Compound & Symmetry & Case & Theory & Remark & Magnetic moment per atom [Bohr magnetons per atom] & experiment \\
\hline
hcp Er & - & - & DFT (LDA) & - & 2.3 & saturation moment per atom = 9.1 μB (0 K) \\
cubic PtFeMnTi(110) & F-43m, cubic & 8.5 Å slab & DFT (LDA) & - & 1.0 & - \\
tetragonal GaCoFe4(101) & P4/mmm, tetragonal & 10.8 Å slab & DFT-r2SCAN & - & 2.1 & - \\
FeCu4Se3S & Cm & - & DFT-PBEsol & - & 0.4 & - \\
tetragonal Ga4Co5Mg(101) & P4/mmm, tetragonal & 11.2 Å slab & DFT-r2SCAN & doubtful & 0.3 & - \\
CuPt2 & - & (0001)-oriented film, about 13 Å thick, with nickel in place of the outermost platinum & DFT (LDA) & - & 0.2 & - \\
Ra2LaOsO6 & Fm-3m & (110) surface, 9.1 Å film & DFT-HSE06 & not the ground state & 0.3 & - \\
Sc2RuCo & Fm-3m & (110) surface, 4.4 Å film & DFT-HSE06 & - & 0.4 & - \\
NaCrSe2 & R3m & - & DFT-PBEsol & - & 0.8 & NaCrSe2 (R-3m): saturation moment per atom = 0.75 μB (single crystal, in a saturating field, 2 K, SQUID magnetometry) \\
orthorhombic PrAsTe & Pnma, orthorhombic & - & HISS & - & 0.7 & - \\
Ba2CoN2 & C2/m & (010) surface, 8.4 Å film & DFT-r2SCAN & doubtful: the cell isn't fully relaxed & 0.4 & - \\
FePdNi3 & P-1 & - & DFT-r2SCAN & - & 1.1 & - \\
hexagonal Co3V(0001) & P63/mmc, hexagonal & 6.0 Å slab & DFT-r2SCAN & doubtful & 0.6 & - \\
Fe2BaH6 & - & (10-11)-oriented film, approximately 9 Å thick, indexed in the ordered unit cell, with Cl on the outermost H sites & optPBE-vdW & doubtful: the cells may differ in a second way, such as a distortion that only some of them made, so their differences needn't come from the stated change & 0.5 & - \\
UCuSb2 & P4/nmm & (100) surface, 4.3 Å film & rMS-RPBEl & - & 0.5 & - \\
melilite-type CuBa2Ge2O7(100) & - & 8.5 Å slab & DFT-PBEsol & - & 0.1 & - \\
GdCuGe & P63/mmc & (11-20) surface, 6.3 Å film & DFT-r2SCAN & - & 2.5 & - \\
monoclinic AlAg2Co3(100) & C2/m, monoclinic & 12.2 Å slab & WC & - & 0.8 & - \\
tetragonal NiNa2RbO2(100) & I4/mmm, tetragonal & 4.6 Å slab & HISS & - & 0.2 & - \\
monoclinic MnKF4 & P21/c, monoclinic & - & DFT-r2SCAN & - & 0.7 & - \\
Pt2PdNi3 & P3m1 & (11-20) surface, 8.0 Å film & WC & - & 0.6 & - \\
tetragonal CoFe3 & P4/nmm, tetragonal & - & EV93 & - & 2.4 & CoFe3 (phase not stated): saturation moment per atom = 2.5 μB (approximate peak value of Fe-Co alloys near this composition) \\
hexagonal Co2Ir(11-20) & P-6m2, hexagonal & 7.8 Å slab & DFT-PBEsol & not the ground state & 1.3 & - \\
hexagonal Ni2PdCo3(11-20) & P-6m2, hexagonal & 7.6 Å slab & DFT-HSE06 & doubtful: the run may have ended in a false, metastable or unconverged electronic or spin state & 1.4 & - \\
orthorhombic VK2Cl3F(010) & Immm, orthorhombic & 12.2 Å slab & r²SCAN+rVV10 & not the ground state & 0.4 & - \\
tetragonal AmOCl(100) & P4/nmm, tetragonal & 3.9 Å slab & DFT-r2SCAN & - & 2.0 & - \\
VPd3 & - & (111) film, about 11 Å thick, with Zn for the outermost Pd & DFT-HSE06 & - & 0.7 & - \\
tetragonal CuAgCo2(100) & I4/mmm, tetragonal & 7.1 Å slab & DFT-HSE06 & doubtful: the cells may be in different spin or electronic states, so their differences needn't come from the stated change & 1.0 & - \\
monoclinic Al2Co3Rh3 & Pm, monoclinic & - & DFT-PBEsol & - & 0.7 & - \\
Mn3Pd7 & C2/m & (100) surface, 13.6 Å film & DFT-HSE06 & not the ground state & 1.5 & - \\
orthorhombic MnLi2Br2Cl2 & Pmm2, orthorhombic & - & DFT (LDA) & - & 0.7 & - \\
tetragonal ZrTiCrN3 & I4mm, tetragonal & - & DFT-PBEsol & - & 0.4 & - \\